{"compound": "(110) zinc-blende indium antimonide surface", "system": "thickness t = 6.9 Å", "experiment": "bulk InSb (zinc blende, F-43m): band gap = 0.17 eV (300 K, FTIR transmittance)", "method": "r²SCAN", "computed VBM–CBM gap [eV]": 0.45}
{"compound": "(110) cubic gallium arsenide surface", "system": "thickness t = 6.0 Å", "experiment": "bulk GaAs (sphalerite, F-43m): band gap = 1.43 eV (at Γ)", "method": "PBEsol+D3(BJ)", "computed VBM–CBM gap [eV]": 0.16}
{"compound": "rock-salt RbBr", "space_group": "Fm-3m", "system": "(001) surface, 13.6 Å film", "experiment": "bulk RbBr (NaCl structure, Fm-3m): band gap = 7.2 eV", "method": "HSE", "computed VBM–CBM gap [eV]": 5.35}
{"compound": "BrPW", "space_group": "R3m", "system": "sheet, 3 ML", "method": "r²SCAN", "computed VBM–CBM gap [eV]": 0.00}
{"compound": "cesium triiodide", "space_group": "Pnma", "experiment": "band gap = 1.79 eV (single crystal)", "method": "LDA", "computed VBM–CBM gap [eV]": 1.75}
{"compound": "3C-SiC", "space_group": "F-43m", "experiment": "band gap = 2.2 eV (3C, bulk)", "method": "GLLB-SC", "computed VBM–CBM gap [eV]": 2.54}
{"compound": "Bi4Sb4S6Te3Se3", "space_group": "Pm", "method": "GLLB-SC", "computed VBM–CBM gap [eV]": 0.60}
{"compound": "strontianite (strontium carbonate)", "space_group": "Pnma", "system": "(001) face, thickness t = 16.8 Å", "method": "HSE06@PBE", "computed VBM–CBM gap [eV]": 5.24}
{"compound": "(001) G-phase Al12Mn surface", "system": "thickness t = 7.4 Å", "method": "WC", "computed VBM–CBM gap [eV]": 0.00}
{"compound": "AlInK2Te4", "space_group": "I-42m", "method": "PBEsol0", "computed VBM–CBM gap [eV]": 2.53}
{"compound": "SnGe2N4", "space_group": "P21/m", "system": "(010) surface, 4.8 Å film", "method": "PBE0@PBE", "computed VBM–CBM gap [eV]": 1.38}
{"compound": "MgO8Zn7", "space_group": "Fm-3m", "method": "r²SCAN", "computed VBM–CBM gap [eV]": 1.75}